Simulation summary

PBEsol predicts that ZnTe has a calculated band gap of 0.98 eV. When it is measured, the band gap is 2.26 eV (298 K).

WC gives PbZnSSe (P3m1) (at 6 GPa) a conduction-band effective mass of 0.60 m₀.

rev-vdW-DF2 predicts that Pt4S3Se4Te (Pm) has a D_calc of 8.502 g/cm³, a nearest-neighbor distance averaged over all atoms of 2.388 Å, a lattice parameter a of 7.326 Å, a cell length b of 3.681 Å, a cell length c of 9.564 Å and a conventional unit cell angle β of 91.51 deg.

PBE gives tetragonal CsPbI3 (-1% biaxial strain in the (001) plane) a volume per atom of 50.1 Å³/atom. When unstrained CsPbI3 (Pnma) is measured, the volume is 47.46 Å³/atom (295 K, diffraction).

Stillinger-Weber (force field) predicts that Zn6S2Se3Te (P3m1) (+3% shear strain between [0001] and [1-100]) has an E_strained − E_unstrained of 1.923 meV/atom and a shear stress τ of 0.882 GPa.

PBE gives HfSiO4 (Ima2) (-0.5% uniaxial strain along [100]) (remark: doubtful) a hole effective mass m_h* harmonically averaged over directions of 2.132 m₀.

PBEsol gives B3 ZnO a volume per atom of 11.8 Å³/atom. Experimentally, ZnO (P63mc) has a volume of 11.90 Å³/atom (293 K, diffraction).

PBEsol predicts that a nanosheet of TaS2 (on the lattice of TaSe2) has an E_vac − E_F of 5.11 eV.

LDA predicts that CeO2 (I4_1/amd) has an energy relative to the fluorite phase of 259.2 meV/atom.

PBEsol gives Zn3Hg3Se2Te4 (P3m1) a volume per atom of 29.2 Å³/atom.

HSE06@PBE predicts that a sheet of ZrSn2S6 has an ionization energy of 7.18 eV.

r2SCAN predicts that a nanosheet of Al2SeS has an ionization energy of 6.20 eV.